DFT results

compound, space group, case, method, highest spin moment of any atom [μB], experiment
Cr2O3 (chromia), "R-3c, no. 167", P = 10 GPa, SCAN, 2.682, "Cr2O3 (corundum, R-3c) at ambient pressure: ordered moment 2.76 μB (for Cr)"
MnP-type iron monophosphide, -, -2% (010) biaxial strain, DFT (PBEsol), 0.624, "unstrained FeP (MnP-type orthorhombic, helimagnetic, Pnma): ordered moment 0.37 μB (for Fe, neutron diffraction)"
Li2WCo3O8, "Cc, no. 9", -, PBE+U, 3.010, -
YMoFe11, "Imm2, no. 44", -, DFT (PBE), 2.450, "YMoFe11 (alloy, I4/mmm): ordered moment 1.9 μB (for Fe, 6 K, neutron powder diffraction)"